[PBEsol] Sn2PbSeTe2 (P3m1, #156): B0 = 49 GPa
[PBEsol] VFe2Al (I4/mmm, #139), constrained to the MnFe2Al lattice: B0 = 263 GPa
[CHGNet 0.3.0 (machine-learned potential)] KRbCo2O3 (R-3m, #166) (remark: not the ground state): B0 = 22 GPa
[EAM (force field)] Fe2PtCo (Cmmm, #65): B0 = 171 GPa
[PET-MAD-S 1.6 (machine-learned potential)] B2 potassium iodide: B0 = 15 GPa [experiment: bulk modulus = 10.1 GPa (CsCl structure, high-pressure phase, equation-of-state fit extrapolated to zero pressure, high-pressure X-ray diffraction)]
[PET-OMat-S (machine-learned potential)] Ba2SiN2Cl2 (C2/m, #12), under 2 GPa: B0 = 40 GPa
[PET-OMAD-S (machine-learned potential)] Ge3C (P-4m2, #115): B0 = 103 GPa
[optB88-vdW] zinc-blende gallium antimonide: B0 = 43 GPa [experiment: bulk modulus = 57.92 GPa]
[SevenNet-0 (machine-learned potential)] Ru2IrCuAl2 (P4/mmm): B0 = 206 GPa
[MACE-MPA-0 (machine-learned potential)] ScPt3 (Pm-3m, #221), constrained to the GdPt3 lattice: B0 = 122 GPa
[PBE] ZrRuC (P-62m): B0 = 248 GPa
[MACE-MPA-0 (machine-learned potential)] magnesium cobaltite (MgCo2O4) (Pmmn, #59): B0 = 154 GPa
[MACE-MPA-0 (machine-learned potential)] scandium aluminate (ScAlO3) (C2/m, #12): B0 = 160 GPa [experiment: ScAlO3 (orthorhombic perovskite, Pnma): bulk modulus = 218 GPa (298 K)]
[MACE-MPA-0 (machine-learned potential)] Pt2Ir2SiGe3 (Pm, #6): B0 = 180 GPa
[MACE-MPA-0 (machine-learned potential)] Fe2CoNi (P3m1, #156): B0 = 160 GPa
[PBEsol] Zn3SeTe2 (I-4m2, #119): B0 = 54 GPa
[PET-OMat-S+D3(BJ) (machine-learned potential)] InGaS2 (P-6m2, #187): B0 = 33 GPa
[PBEsol] RuCoAl2 (P4/mmm, #123): B0 = 204 GPa
[PBE] B2 MoW (Pm-3m): B0 = 283 GPa
[rev-vdW-DF2] HfSSe (P-3m1), at 2 GPa: B0 = 51 GPa
[PBE] PbHfO3 (Pm-3m), on the lattice of PbTiO3: B0 = 305 GPa [experiment: unstrained PbHfO3 (orthorhombic perovskite, Pbam): bulk modulus = 142 GPa]
[PBE+D3(BJ)] In4TeSe2S (P3m1, #156): B0 = 27 GPa
[revPBE+D3(BJ)] wurtzite GaP (P63mc), on the lattice of AlP: B0 = 97 GPa [experiment: unstrained GaP (cubic, F-43m): bulk modulus = 89 GPa]
[PBEsol] Zr2Ga6C (Fm-3m): B0 = 101 GPa
[PBE] TaW (Pm-3m): B0 = 246 GPa
[r²SCAN] ilmenite-type magnesium metagermanate (R-3, #148): B0 = 188 GPa [experiment: bulk modulus = 195 GPa (ilmenite)]
[PBE] In2ClI (P4/mmm, #123): B0 = 16 GPa
[PBE] SrTiO3 (Pm-3m), on the lattice of SrNbO3: B0 = 111 GPa [experiment: unstrained SrTiO3 (cubic perovskite, Pm-3m): bulk modulus = 173.3 GPa]
[PBEsol] CaMg2As2 (P-3m1): B0 = 53 GPa
[PET-OMat-S (machine-learned potential)] GaAl4BN6 (P3m1, #156): B0 = 200 GPa
[PBEsol] Ga3AlSb4 (P-4m2, #115): B0 = 53 GPa
[PBEsol] Ga3P2Sb (P3m1), on the lattice of Ga3As2Sb: B0 = 47 GPa